Calculated properties

[DFT-LDA] L12 FeNi3: net magnetic moment μ = 1.17 Bohr magnetons per atom; vs measured: saturation moment per atom = 1.183 μB (magnetic induction)
[MS2] Fe2Mn (space group Cmmm, #65): net magnetic moment μ = 1.70 Bohr magnetons per atom
[BLYP] TiCr2Ge6 (space group C222), -1.5% biaxial strain in the (001) plane: net magnetic moment μ = 0.25 Bohr magnetons per atom
[AM05] Fe3PtPd4Ni4 (space group Pmm2), +0.75% shear strain between [100] and [010]: net magnetic moment μ = 1.13 Bohr magnetons per atom
[GGA-PBEsol] Co2Fe5 (space group Fmmm, #69), under biaxial strain of +0.8% in the (001) plane: net magnetic moment μ = 2.24 Bohr magnetons per atom
[GGA-PBE] MgCdTi4O8 (space group F-43m): net magnetic moment μ = 0.21 Bohr magnetons per atom
[GGA-PBEsol] CoFe2Pd5 (space group P4/mmm, #123), ε_biax = +1.5% in the (100) plane, all other strains zero: net magnetic moment μ = 1.23 Bohr magnetons per atom
[PBE+U] C7Eu2GdV (space group Cmcm, #63): net magnetic moment μ = 1.79 Bohr magnetons per atom
[PBE+D3(BJ)] S2Se2SnV (space group P3m1, #156), under biaxial strain of +0.8% in the (0001) plane: net magnetic moment μ = 0.17 Bohr magnetons per atom
[r²SCAN] Co2K2O4Rb (space group F222, #22): net magnetic moment μ = 0.00 Bohr magnetons per atom
[GGA-PBE] Heusler Au2InTm (space group Fm-3m, #225): net magnetic moment μ = 0.34 Bohr magnetons per atom
[GGA-PBEsol] Co3NiRu3 (space group R3m, #160), -1.5% strain applied along the [0001] axis: net magnetic moment μ = 0.63 Bohr magnetons per atom
[LAK] FeO6Pb2Ta (space group Fm-3m, #225), -3% strain applied along the [001] axis (remark: not the ground state): net magnetic moment μ = 0.50 Bohr magnetons per atom
[GGA-PBEsol] AgCoMo3Nb3 (space group R3, #146), under biaxial strain of +1.5% in the (0001) plane: net magnetic moment μ = 0.18 Bohr magnetons per atom
[DFT-LDA] CuInNiSn (space group F-43m, #216), lattice parameters set to AuCuNiSn values: net magnetic moment μ = 0.00 Bohr magnetons per atom
[DFT-LDA] S9SeSn4V (space group P3m1, #156), under biaxial strain of +2.4% in the (0001) plane: net magnetic moment μ = 0.07 Bohr magnetons per atom
[LDA (VWN)] CoFe3MnNi (space group P4mm, #99), +3.6% shear deformation between [001] and [110] (remark: doubtful): net magnetic moment μ = 0.66 Bohr magnetons per atom
[GGA-PBEsol] IrMnSi (space group Pnma, #62), lattice parameters set to MnCoSi values: net magnetic moment μ = 0.74 Bohr magnetons per atom
[WC] Mn3Ga (space group Pm-3n) (remark: not the ground state; doubtful): net magnetic moment μ = 0.32 Bohr magnetons per atom; vs measured: Mn3Ga (D022, I4/mmm): saturation moment per atom = 0.26 μB
[GGA-PBE] Fe2H2HfTi (space group Amm2, #38), ε_biax = +1.6% in the (001) plane, all other strains zero (remark: doubtful): net magnetic moment μ = 0.09 Bohr magnetons per atom
[GGA-PBE] Mn2SeTe (space group P-4m2) (remark: not the ground state): net magnetic moment μ = 2.49 Bohr magnetons per atom
[GGA-PBE] kagome LuMn6Sn6, ε_biax = +2% in the (0001) plane, all other strains zero: net magnetic moment μ = 1.00 Bohr magnetons per atom
[GGA-PBE] BSi6V10 (space group P-31m, #162): net magnetic moment μ = 0.00 Bohr magnetons per atom
[GGA-PBE] CuZnSn2O6 (space group R3), at 16 GPa: net magnetic moment μ = 0.10 Bohr magnetons per atom